LiOH [P4/nmm], -1.6% uniaxial strain along [110]; GW (G₀W₀@PBE); theoretical lowest direct bandgap 7.473 eV
tetragonal KLaTi<sub>2</sub>O<sub>6</sub> [P4/mmm]; optB88-vdW; theoretical lowest direct bandgap 2.011 eV
zinc-blende CdSe [F-43m]; optB88-vdW; theoretical lowest direct bandgap 0.501 eV; vs expt.: band gap = 1.7 eV (sphalerite, 300 K, direct)
tetragonal Ba<sub>2</sub>ZrTiO<sub>6</sub> [P4/mmm]; HSEsol; theoretical lowest direct bandgap 3.441 eV
rhombohedral YScInAlO<sub>6</sub> [R3], -1.5% [1-100] uniaxial strain; HSE06; theoretical lowest direct bandgap 5.500 eV
Sr2ZrTiO6 [P4/mmm]; LDA; theoretical lowest direct bandgap 2.348 eV
SnHgSe<sub>2</sub>, sheet; HSE06@PBE; theoretical lowest direct bandgap 2.290 eV
SnCdO2 [P4mm], on the lattice of SnZnO2; HSE06@PBE; theoretical lowest direct bandgap 1.520 eV
rhombohedral HfSiC<sub>2</sub> [R3m], +1.5% [1-100] uniaxial strain; HSE06@PBE; theoretical lowest direct bandgap 2.137 eV
trigonal Mg<sub>3</sub>H<sub>4</sub>O<sub>5</sub> [P-3m1], +1% [1-100] uniaxial strain; PBE0@PBE; theoretical lowest direct bandgap 6.728 eV
trigonal Cd<sub>2</sub>STe [P3m1], under biaxial strain of +1.5% in the (0001) plane; PBE+D4 (remark: doubtful: the gap is so narrow that the bands may be crossed or inverted); theoretical lowest direct bandgap 0.130 eV
InGaN2 [P3m1]; LDA; theoretical lowest direct bandgap 0.224 eV; vs expt.: In0.5Ga0.5N (alloy, wurtzite, P63mc): band gap = 1.75 eV (film, 295 K, optical absorption)
In3GaP2As2 [Cm], +0.5% uniaxial strain along [010]; HSE06@PBE; theoretical lowest direct bandgap 0.853 eV
trigonal MgCd<sub>2</sub>PAs [P3m1], +2.4% [11-20] uniaxial strain; SCAN; theoretical lowest direct bandgap 0.555 eV
Li4NCl [R-3m]; HSE06@PBE; theoretical lowest direct bandgap 3.105 eV
GeBiSbTe4, sheet, uniaxial ε = +3% along the shortest lattice translation; PBEsol; theoretical lowest direct bandgap 0.421 eV
monoclinic SnSi<sub>5</sub>C<sub>6</sub> [Pm], under biaxial strain of -0.75% in the (001) plane; PBE0@PBE; theoretical lowest direct bandgap 2.568 eV
matlockite-type BaFCl; GW (G₀W₀@PBE); theoretical lowest direct bandgap 8.042 eV
cubic RbCl [Fm-3m], lattice fixed to that of CsCl; PBE0; theoretical lowest direct bandgap 6.469 eV; vs expt.: unstrained RbCl (rocksalt, Fm-3m): band gap = 8.2 eV (80 K, direct, Γ15(3/2)-Γ1 interband threshold, optical absorption)
RbAsF6 [R-3], at 6 GPa; HSE06@PBE; theoretical lowest direct bandgap 7.651 eV
ferroelectric LiTaO<sub>3</sub>, +0.5% [11-20] uniaxial strain; PBE0@PBE; theoretical lowest direct bandgap 6.330 eV; vs expt.: unstrained LiTaO3 (R3c): smallest direct gap = 4.9 eV (298 K)
orthorhombic LaNbO<sub>4</sub> [Cmmm]; r2SCAN; theoretical lowest direct bandgap 2.831 eV; vs expt.: LaNbO4 (monoclinic fergusonite, C2/c): band gap = 4.35 eV (powder, UV-vis diffuse reflectance)
Ga4P3As [P-4m2], -2.4% biaxial strain in the (001) plane; PBE+D3; theoretical lowest direct bandgap 1.473 eV
monoclinic Cs<sub>2</sub>Ag<sub>4</sub>Cl<sub>4</sub>IBr [Pm], -2.4% [001] uniaxial strain; HSE06@PBE; theoretical lowest direct bandgap 3.339 eV